Q: What does r2SCAN meta-GGA give for KSrRhF$_6$ [P312, No. 149] (+1% biaxial strain parallel to (11$\bar{2}$0))?
A: The lattice strain Δd/d$_0$ of the (11$\bar{2}$0) planes is -1.204 %.

Q: What does DFT (PBEsol) give for Li$_2$Sr$_2$PAs [P$\bar{6}$m2, No. 187] (remark: without LO-TO splitting)?
A: The top zone-centre optical mode is 412 1/cm.

Task: estimate the DFT (PBEsol) result for Sc4Bi2AsTe [Cmmm].
Answer: N(E) within ~0.2 eV of E$_F$ 0.394 states/eV per atom

Q: What does DD-r2SCANH give for AgInGeSe$_4$ [I$\bar{4}$, No. 82] (under uniaxial strain of +1% in the [001] direction)?
A: The calculated electronic band gap is 2.12 eV.
In experiments on unstrained AgInGeSe4 (tetragonal), the band gap is 1.58 eV.

Task: estimate the DFT (PBEsol) result for Ca$_6$SnPbNF [F$\bar{4}$3m, No. 216].
Answer: isotropic shear modulus μ (Hill approximation) 40.03 GPa, polycrystalline Young's modulus (Hill) 94.08 GPa, highest Gamma-point phonon wavenumber of the calculated cell 421.8 1/cm, excess enthalpy over a mechanical mixture of Fm$\bar{3}$m Ca$_6$Pb$_2$NF and Fm$\bar{3}$m Ca$_6$Sn$_2$NF 0.309 meV/atom, Poisson's ratio from the Hill-averaged bulk and shear moduli 0.175 and isotropic aggregate V$_P$ 4.845 km/s

Q: What does PET-OMat-S (machine-learned potential) give for InGa$_3$Sb$_4$ [Pmm2, No. 25]?
A: The lowest optical-branch frequency at the BZ center (negative for an imaginary mode) is 40.15 1/cm, the direction-averaged lattice contribution to the thermal conductivity at 300 K is 10.76 W/mK and the Tr(κ$_L$)/3 at 300 K with zero isotopic mass variance is 10.85 W/mK.

Q: What does HSE06 hybrid DFT give for Cu4Sn2Se3STe2 [P1]?
A: The ΔH$_f$ is -0.34 eV/atom.

Task: estimate the GFN1-xTB (tight binding) result for B1 indium nitride (remark: without LO-TO splitting).
Answer: top zone-centre optical mode 256 1/cm
As measured, InN (F-43m) has a highest zone-centre phonon of 457 cm⁻¹ (film, Raman scattering).